First-principles data

* Ga2AlP3 in I-4m2, +3% (001) biaxial strain: GW (G0W0 from PBE) calculated bandgap 1.80 eV
* Ge3Si2C7 in Cm, +2.4% (100) biaxial strain: DFT-PBE volume 11.7 Å^3/atom
* zirconium silicon telluride, freestanding sheet: DFT-HSE06 calculated bandgap 0.00 eV
* GaAuCs2Cl6 in Fm-3m: PET-MAD-S 1.6 (machine-learned potential) volume 27.2 Å^3/atom
* Al3InN4 in Pm, +4.5% biaxial strain parallel to (001), zero out-of-plane strain: DFT-PBE ⟨d_NN⟩ 1.974 Å, shortest Al nearest-neighbour distance 1.889 Å, longest Al bond length in the first coordination shell 2.040 Å
* TaSi3C4 in Pm: DFT-PBE near-Fermi-level density of states (DOS, window half-width ≈ 0.2 eV) 0.220 states/eV per atom
* Cd2SSe in P3m1: DFT-PBEsol harmonic mean of the directional hole effective masses 0.221 m_0
* WMo2N3 in P-3m1: DFT-r2SCAN calculated bandgap 0.00 eV
* TiZrZn2O6 in C2/m, -1% (001) biaxial strain: HSEsol calculated minimum direct energy gap 4.056 eV
* Cu3CdS3Se in Amm2: DFT-PBE lowest Γ-point phonon frequency excluding acoustic modes (imaginary reported as negative) 40.28 1/cm
* bismuth scandate in P4mm: MACE-MPA-0 (machine-learned potential) formation enthalpy -2.44 eV per atom
* AuAgAl in R3m: DFT-PBEsol formation enthalpy -0.17 eV per atom
* RhNiMo6 in Pm-3, +1% (110) biaxial strain: DFT-PBE volume 15.2 Å^3/atom
* NbTaCN in P3m1: DFT-PBE volume 11.2 Å^3/atom
* trigonal potassium hexafluorogermanate, under uniaxial strain of +1% in the [0001] direction: HSE06@PBE calculated bandgap 8.45 eV
* B1 scandium nitride: SevenNet-l3i5 (machine-learned potential) bulk modulus B 198 GPa; vs experiment: bulk modulus = 221 GPa (powder, synchrotron XRD in a diamond anvil cell to 53.9 GPa)
* HfNb3Mo2C3 in P3m1: PET-OMat-S (machine-learned potential) bulk modulus B 210 GPa
* titanium dioxide in P6_222, -4.5% (11-20) biaxial strain: DFT-PBEsol lattice constant a 5.609 Å, length of lattice vector c 5.992 Å, volumetric mass density 2.324 g/cm^3, ⟨d_NN⟩ 1.795 Å, shortest O nearest-neighbour distance 1.789 Å, longest O bond length in the first coordination shell 1.810 Å; vs experiment: unstrained TiO2 (rutile, P42/mnm): density = 4.23 g/cm³
* Co3Cu in R-3m: EAM (force field) elastic tensor component C44 51.40 GPa, Hill-averaged Poisson ratio 0.328
* WCu2S2Se2 in P2: B3LYP calculated bandgap 2.24 eV
* wurtzite indium phosphide: PET-OMat-S (machine-learned potential) elastic tensor component C44 26.95 GPa, Hill-averaged Poisson ratio 0.269, theoretical Vickers hardness (H_v, empirical model) 4.743 GPa, polycrystalline longitudinal sound velocity 4.660 km s⁻¹, speed of sound (shear waves, polycrystal) 2.620 km s⁻¹, θ_D from the mean sound velocity 291.3 K; vs experiment: InP (F-43m): Poisson's ratio = 0.292 (isotropic average of measured elastic constants), microindentation hardness = 4.3 GPa (300 K), transverse speed of sound = 3.1 km/s, Debye temperature = 425 K; InP (zincblende, F-43m): longitudinal speed of sound = 5.13 km/s (300 K)
* CoPd in P-6m2: DFT-PBE near-Fermi-level density of states (DOS, window half-width ≈ 0.2 eV) 0.984 states/eV per atom, mean carrier speed at the Fermi energy 3.455 10⁵ m/s, spin polarisation in the vicinity of the Fermi level -74.10 %, max. atomic spin moment m_s 1.898 μ_B; vs experiment: CoPd (alloy, Fm-3m): ordered moment = 2 μB (for Co, neutron diffuse scattering)
* Ga4Cr in Immm: DFT-PBE (remark: not the ground state) total magnetic moment per atom 0.37 Bohr magnetons per atom
* In2Al2SbAs3 in Pm: DFT (LDA) m_e* 0.04 m_0